DFT results

[DFT-PBEsol] Al4CuIr2 in R-3m, rhombohedral, +1.5% shear strain between [1-100] and [11-20]: frequency of the lowest Γ-point optical mode (negative values denote imaginary frequencies) = 68.65 cm-1
[DFT-r2SCAN] AuCuSc2C in P4/mmm, tetragonal, at 4 GPa: frequency of the lowest Γ-point optical mode (negative values denote imaginary frequencies) = 60.06 cm-1
[HSEsol] CrB-type YGe in Cmcm, orthorhombic, +1.6% biaxial strain in the (001) plane, other dimensions held: frequency of the lowest Γ-point optical mode (negative values denote imaginary frequencies) = 108.3 cm-1
[rev-vdW-DF2] 3R-tungsten disulphide in R3m, rhombohedral, at 1.5 GPa: frequency of the lowest Γ-point optical mode (negative values denote imaginary frequencies) = 294.5 cm-1, isotropic average of the lattice thermal conductivity tensor at 300 K = 121.9 W m-1 K-1, 300 K lattice thermal conductivity (LTC) transverse to the c axis = 179.9 W m-1 K-1, phonon thermal conductivity along the c-axis at 300 K = 5.893 W m-1 K-1, lattice thermal conductivity (κ_xx + κ_yy + κ_zz)/3 at 300 K with one isotope per element = 170.3 W m-1 K-1 [experiment: WS2 (P63/mmc) at ambient pressure: thermal conductivity = 53 W/(m K) (bilayer), thermal conductivity = 124 W/(m K) (in the basal plane, 295 K), thermal conductivity = 1.7 W/(m K) (along c, 295 K)]
[PET-OMAD-S (machine-learned potential)] MgPtPd2 in P4/mmm: frequency of the lowest Γ-point optical mode (negative values denote imaginary frequencies) = 137.2 cm-1
[CAM-B3LYP] NiPtZr2Ge2 in R3m, rhombohedral: frequency of the lowest Γ-point optical mode (negative values denote imaginary frequencies) = 107.3 cm-1
[DFT-PBEsol] GaLaGe in P6/mmm, hexagonal: frequency of the lowest Γ-point optical mode (negative values denote imaginary frequencies) = 42.19 cm-1, phonon-limited in-plane resistivity ρ_ab at 300 K = 46.88 micro-ohm cm, phonon-limited resistivity along the c axis at 300 K = 70.59 micro-ohm cm, e-ph coupling constant = 0.533, average distance an electron travels between collisions at 300 K = 5.675 nm
[Stillinger-Weber (force field)] Zn4Hg2S5Se in R3m, rhombohedral, -1% biaxial strain in the (0001) plane: frequency of the lowest Γ-point optical mode (negative values denote imaginary frequencies) = 31.69 cm-1
[DFT-PBEsol] Tl4CdSb4Se in R3m, rhombohedral: frequency of the lowest Γ-point optical mode (negative values denote imaginary frequencies) = 17.63 cm-1
[DFT-PBEsol] InNaS2 in R-3m, rhombohedral: frequency of the lowest Γ-point optical mode (negative values denote imaginary frequencies) = 122.0 cm-1, isotropic average of the lattice thermal conductivity tensor at 300 K = 2.667 W m-1 K-1, 300 K lattice thermal conductivity (LTC) transverse to the c axis = 3.141 W m-1 K-1, phonon thermal conductivity along the c-axis at 300 K = 1.717 W m-1 K-1, lattice thermal conductivity (κ_xx + κ_yy + κ_zz)/3 at 300 K with one isotope per element = 2.670 W m-1 K-1
[PET-MAD-S 1.6 (machine-learned potential)] AlRu3NbTi in Amm2, orthorhombic: frequency of the lowest Γ-point optical mode (negative values denote imaginary frequencies) = 124.7 cm-1
[rVV10] WSTe in R3m, rhombohedral: frequency of the lowest Γ-point optical mode (negative values denote imaginary frequencies) = 19.93 cm-1